CdMg2O8Zn5 [R3m, rhombohedral], -0.75% isotropic strain within the (0001) plane by GGA-PBE -> volume per atom 13 Å^3/atom
InN4Sc2Y [I4/mmm, tetragonal], -1.5% [110] uniaxial strain by GGA-PBE -> volume per atom 13 Å^3/atom
BaCeF2O2 [R3m, rhombohedral], -1% isotropic strain within the (10-10) plane by PET-OMat-S (machine-learned potential) -> volume per atom 17 Å^3/atom
MoTe8W3 [Imm2, orthorhombic] by rev-vdW-DF2 -> volume per atom 25 Å^3/atom
AlGa2N3 [Immm, orthorhombic], -3% [100] uniaxial strain by PET-MAD-S 1.6 (machine-learned potential) -> volume per atom 9 Å^3/atom
BiSb3Te6 [R3m, rhombohedral], -4.5% isotropic strain within the (0001) plane by LDA -> volume per atom 30 Å^3/atom
C4GePb5 [P3m1, trigonal], 2 GPa by GGA-PBEsol -> volume per atom 20 Å^3/atom
BiGe2Sb3Se8 [Cm, monoclinic] by rev-vdW-DF2 -> volume per atom 26 Å^3/atom
C2HfN3Zr4 [R-3m, rhombohedral], +2.4% [0001] uniaxial strain by GGA-PBE -> volume per atom 13 Å^3/atom
Al5CuRh2 [Pm, monoclinic] by rSCAN -> volume per atom 14 Å^3/atom
HfTaTe8Zr2 [P2/m, monoclinic] by PBE+D3(BJ) -> volume per atom 27 Å^3/atom
CsGaS2-mC16, +1% [010] uniaxial strain by PBE+D4 -> volume per atom 32 Å^3/atom; vs experiment: unstrained CsGaS2 (C2/c): volume 30.83 Å³/atom (diffraction)
matlockite-type BaClF [P4/nmm, tetragonal] by r²SCAN -> volume per atom 23 Å^3/atom; vs experiment: volume 23.25 Å³/atom (diffraction)
hcp Nb by GGA-PBE -> volume per atom 19 Å^3/atom; vs experiment: Nb (Im-3m): volume 18.56 Å³/atom (diffraction)
Ca3LaO12Ta3 [R3m, rhombohedral] by AM05 -> volume per atom 13 Å^3/atom
Al8As5P3 [Pm, monoclinic], -2.4% [001] uniaxial strain by GGA-PBEsol -> volume per atom 22 Å^3/atom
Mn5FeSn2 [Amm2], +2.4% biaxial strain in the (010) plane by GGA-PBE -> volume per atom 14 Å^3/atom
CuFe2O6Sr3 [P4/mmm, tetragonal], -1.6% isotropic strain within the (001) plane by GGA-PBEsol -> volume per atom 13 Å^3/atom
GeHf2O8Ti [P2, monoclinic], +1.5% [001] uniaxial strain by PET-MAD-S 1.6 (machine-learned potential) -> volume per atom 12 Å^3/atom
2H-BaMnO3 [P63/mmc, hexagonal] by r²SCAN -> volume per atom 14 Å^3/atom; vs experiment: volume 13.54 Å³/atom (diffraction)
CrMo5N8Ti2 [P3m1, trigonal] by PET-OMat-S (machine-learned potential) -> volume per atom 10 Å^3/atom
Ca2Cu6P5 [I4/mmm, tetragonal], +1% isotropic strain within the (001) plane by GGA-PBE -> volume per atom 15 Å^3/atom
HfNbS8Zr2 [Pmm2, orthorhombic] by SevenNet-l3i5 (machine-learned potential) -> volume per atom 21 Å^3/atom
C2GaY6Zn [Fm-3m, cubic] by GGA-PBEsol -> volume per atom 22 Å^3/atom
CdSe2Ta [P-6m2, hexagonal] by PW91 -> volume per atom 24 Å^3/atom
CHf2N [R-3m, rhombohedral] by GGA-PBE -> volume per atom 12 Å^3/atom
rock salt CrN by GGA-PBEsol (remark: not the ground state) -> volume per atom 8 Å^3/atom; vs experiment: volume 8.92 Å³/atom (diffraction)
MoS8W3 [P-6m2, hexagonal] by PBE+D3(BJ) -> volume per atom 17 Å^3/atom
PtPb [P63/mmc] by PET-OMAD-S (machine-learned potential) -> volume per atom 22 Å^3/atom; vs experiment: volume 21.49 Å³/atom (diffraction)
ClV2 [C222, orthorhombic] by GGA-PBE -> volume per atom 15 Å^3/atom
Co4Fe5Ni [P4/mmm, tetragonal] by LDA -> volume per atom 11 Å^3/atom
AlBi2In [P-4m2, tetragonal] by revPBE -> volume per atom 37 Å^3/atom